Computed values

| Formula | Symmetry | Method | Remark | Result | observed |
|---|---|---|---|---|---|
| spinel ZnFe2O4 | Fd-3m | HSEsol | - | lattice constant a 8.366 Å | a = 8.44 Å (normal spinel, 298 K) |
| hcp terbium | P6₃/mmc | r2SCAN+D4 | - | lattice constant a 3.623 Å; lattice constant c 5.704 Å | a = 3.606, c = 5.697 Å (α, close-packed hexagonal, 297 K) |
| iridium triantimonide | Im-3 | revTPSS | - | lattice constant a 9.279 Å | a = 9.251 Å (skutterudite) |
| trigonal antimony triiodide | - | revTPSS | it relaxed far from the starting structure | lattice constant a 7.577 Å; lattice constant c 26.068 Å | a = 7.466, c = 20.89 Å (BiI3 type, rhombohedral, hexagonal axes) |
| rhombohedral bismuth selenide | R-3m | PBE0 | - | lattice constant a 4.147 Å; lattice constant c 31.410 Å | a = 4.14, c = 28.59 Å |
| zirconium trichloride | P6₃/mcm | MS2 | - | lattice constant a 6.753 Å; lattice constant c 6.045 Å | a = 6.383, c = 6.139 Å |
| erbium | P6₃/mmc | HSE | - | lattice constant a 3.576 Å; lattice constant c 5.756 Å | a = 3.559, c = 5.585 Å (hcp, 297 K) |